| Formula | Symmetry | Case | Theory | Remark | Result | experimental value |
|---|---|---|---|---|---|---|
| BiSe2 | C2/m | - | HSE06 | - | calculated smallest direct gap 1.22 eV | - |
| low-temperature phase BiMn | P6_3/mmc, No. 194 | - | r2SCAN | - | V/N 24.3 Å³ per atom | volume 24.50 Å³/atom (diffraction) |
| InAg2TlS4 | I-4, No. 82 | - | r2SCAN+rVV10 | - | magnetization M 0.00 μB/atom | - |
| Hf2TaSi2 | P4/mbm | (210) surface | PBEsol | - | surface energy σ 2.75 J/m2 | - |
| (0001) ReMgCN surface | P6_3mc, No. 186 | - | r2SCAN+rVV10 | may be polar | surface energy σ 2.77 J/m2 | - |
| (31-2) Pd7Fe2 surface | C2/m, No. 12 | - | r2SCAN | - | surface energy σ 1.59 J/m2 | - |
| (001) Al9Rh3Sc2 surface | C2/c, No. 15 | - | r2SCAN | - | surface energy σ 1.84 J/m2 | - |
| MgSiO3 | P-1 | - | PBE0 | - | calculated band gap Eg 7.12 eV | MgSiO3 (enstatite, Pbca): band gap 8.8 eV (300 K, normal-incidence specular reflectance) |
| Cu49TcGe6 | Pmm2, No. 25 | - | r2SCAN | - | shear modulus μ 49 GPa; Young's modulus 134 GPa | - |
| Ti2Se3S | R-3m, No. 166 | - | r2SCAN | - | shear modulus μ 29 GPa; Young's modulus 72 GPa | - |
| Be5CN2 | I-4m2, No. 119 | - | r2SCANh | - | magnetization M 0.00 μB/atom | - |
| Tl4In2Cr3Hf3Se16 | P2 | - | r2SCAN | - | V/N 28.0 Å³ per atom | - |
| Co8Si | I4/mmm, No. 139 | - | r2SCAN | - | magnetization M 1.54 μB/atom | - |
| AcSi3 | R-3m, No. 166 | - | r2SCAN | - | compression modulus 71 GPa | - |
| (10-12) Ti3GeN2 surface | P6_3/mmc, No. 194 | - | r2SCAN | - | electron work function 3.52 eV | - |
| (10-11) Sr4Hf3SiB8O24 surface | R-3, No. 148 | - | r2SCAN+rVV10 | - | ionization potential (semilocal DFT) 7.24 eV; semi-local DFT electron affinity (EA) 1.62 eV | - |
| ThU3C4 | Cmmm | (130) surface | r2SCAN | - | surface energy σ 1.60 J/m2 | - |
| (0001) Ta4Ti3Ba8O24 surface | P-3m1, No. 164 | - | r2SCAN | - | surface energy σ 0.71 J/m2 | - |
| Ta3ZrN6 | P2_1/m, No. 11 | - | r2SCAN | - | compression modulus 295 GPa | - |
| CdBiO2Cl | I4mm, No. 107 | - | r2SCAN+rVV10 | - | calculated band gap Eg 1.63 eV | - |
| K12As4O17 | P1, No. 1 | - | an optimally tuned hybrid with spin-orbit coupling | - | calculated band gap Eg 7.16 eV | - |
| Ge2Ir2O3 | P-1, No. 2 | - | r2SCAN | - | compression modulus 75 GPa | - |
| (111) TiHf3O2N4 surface | Ibca, No. 73 | - | r2SCAN | - | surface energy σ 1.27 J/m2 | - |
| Na22Sb7S31 | P1 | (1-11) surface | r2SCAN | perhaps lowered by a distortion | surface energy σ 0.27 J/m2 | - |